Simulation summary

orthorhombic SnTeS₄ (Pmn2₁) / r²SCAN+D3(BJ) / calculated largest energy gap near the Fermi level 0.882 eV / calculated E_LUMO − E_HOMO 0.882 eV
CsMnF4 (P4/n), neutral F vacancy (3-fold site), 24-atom cell / HSE06 / calculated largest energy gap near the Fermi level 2.913 eV / calculated E_LUMO − E_HOMO 2.913 eV / cell spin magnetic moment 17 Bohr magnetons / max. atomic spin moment m_s 4.323 Bohr magnetons
monoclinic LuTaO₄ (C2/m) / TPSSh / calculated largest energy gap near the Fermi level 4.873 eV / calculated E_LUMO − E_HOMO 4.873 eV
stannite-type Cu₂ZnGeS₄, Sc_Cu, 1 of 8 replaced / r2SCAN / calculated largest energy gap near the Fermi level 0.372 eV / calculated E_LUMO − E_HOMO 0.000 eV [experiment: undoped Cu2ZnGeS4 (stannite, I-42m): band gap 2.25 eV (300 K, direct)]
rhombohedral BaCo₂P₂O₈ (R-3) / r2SCAN (remark: doubtful: the cells may differ in a second way, such as a distortion that only some of them made, so their differences needn't come from the stated change) / calculated largest energy gap near the Fermi level 1.812 eV
tetragonal ordered PbSe₀.₅Te₀.₅ (P4/nmm), neutral V_Te, 32-atom simulation cell / mTASK / calculated largest energy gap near the Fermi level 0.204 eV / calculated E_LUMO − E_HOMO 0.204 eV [experiment: undoped PbSe0.5Te0.5 (alloy, Fm-3m): band gap 0.3 eV (300 K, optical gap)]
monoclinic CaBi₂O₄ (C2/m) / PBEsol / calculated largest energy gap near the Fermi level 1.787 eV / calculated E_LUMO − E_HOMO 1.787 eV
monoclinic K₂Al₂O₃F₂ (C2/m) / DD-RSH-CAM / calculated largest energy gap near the Fermi level 9.010 eV / calculated E_LUMO − E_HOMO 9.010 eV
triclinic IrPS₃Se (P-1), Sb_Se, 1 of 6 replaced / HSE06+D3(BJ) / calculated largest energy gap near the Fermi level 1.445 eV / calculated E_LUMO − E_HOMO 0.000 eV
monoclinic ordered ZnSe₀.₅Te₀.₅ (Cm), I_Se (site 2 of 2), 12.5% I doping / WC / calculated largest energy gap near the Fermi level 0.968 eV / calculated E_LUMO − E_HOMO 0.000 eV [experiment: undoped ZnSe0.5Te0.5 (alloy, F-43m): band gap 2.12 eV]
tetragonal BeAg₂GeSe₄ (I-4), Br_Se, 1 of 16 replaced / PBEsol+D3(BJ) (remark: doubtful) / calculated largest energy gap near the Fermi level 0.371 eV
monoclinic Ba₂CN₂BrI (Cm), neutral V_Ba (site 2 of 2), 28-atom simulation cell / r2SCAN / calculated largest energy gap near the Fermi level 3.838 eV / calculated E_LUMO − E_HOMO 0.000 eV
SiGe (Pmma), Sb substituting for Si, 1 in 16 / MS-PBEl / calculated largest energy gap near the Fermi level 0.608 eV / calculated E_LUMO − E_HOMO 0.000 eV [experiment: Si0.5Ge0.5 (alloy, amorphous): optical gap 1.45 eV (film, hydrogenated a-Si,Ge:H, about 50 at.% Ge, glow discharge, Tauc plot)]
monoclinic Ag₂HgBr₂I₂ (P2) / GFN1-xTB (tight binding) / calculated largest energy gap near the Fermi level 3.171 eV / calculated E_LUMO − E_HOMO 3.171 eV
orthorhombic Rb₂ZnPo₂ (Ibam), Ga_Zn, 1 of 6 replaced / optB88-vdW (remark: doubtful: the moment doesn't fit the electron count, so bands are partly filled on this k-mesh) / calculated largest energy gap near the Fermi level 0.871 eV / calculated E_LUMO − E_HOMO 0.000 eV
tetragonal ordered CdS₀.₂₅Se₀.₂₅Te₀.₅ (P-4m2) / LDA / calculated largest energy gap near the Fermi level 0.253 eV / calculated E_LUMO − E_HOMO 0.253 eV
orthorhombic SnZrS₃ (Pnma), Bi_Zr, 1 of 8 replaced / rVV10 / calculated largest energy gap near the Fermi level 1.023 eV / calculated E_LUMO − E_HOMO 0.000 eV [experiment: undoped SnZrS3 (Pnma): band gap 1.16 eV (powder, optical measurement)]
tetragonal BeCd₄S₅ (I-4), Te_S (next to 4 Cd), 1 of 15 replaced / DSH / calculated largest energy gap near the Fermi level 2.775 eV / calculated E_LUMO − E_HOMO 2.775 eV
triclinic ordered CdS₀.₅Se₀.₅ (P-1), Cl_Se (site 2 of 2), 1 of 9 replaced / HSE06 / calculated largest energy gap near the Fermi level 0.693 eV / calculated E_LUMO − E_HOMO 0.000 eV
monoclinic Pb₃Sn₂S₃Te₂ (Cm), Se_S (next to 5 Pb and 1 Sn), 1 of 9 replaced / r²SCAN+rVV10 / calculated largest energy gap near the Fermi level 0.724 eV / calculated E_LUMO − E_HOMO 0.724 eV
monoclinic Ca₂ScSbO₆ (P2₁/c), Sn_Sb, 1 of 4 replaced / HSE06 / calculated largest energy gap near the Fermi level 5.256 eV / calculated E_LUMO − E_HOMO 0.215 eV / cell spin magnetic moment 1 Bohr magnetons / max. atomic spin moment m_s 0.241 Bohr magnetons
Cu4Zn2Sn2CSe7 (P1), close pair / HSE06 / calculated largest energy gap near the Fermi level 0.251 eV / calculated E_LUMO − E_HOMO 0.000 eV
orthorhombic Mg₂C₃ (Pnnm), Bi_Mg, 1 of 16 replaced / HSE06 / calculated largest energy gap near the Fermi level 1.242 eV / calculated E_LUMO − E_HOMO 0.000 eV
monoclinic GaAl₄NAs₄ (Cm) / r²SCAN+D3(BJ)-ATM / calculated largest energy gap near the Fermi level 1.006 eV / calculated E_LUMO − E_HOMO 1.006 eV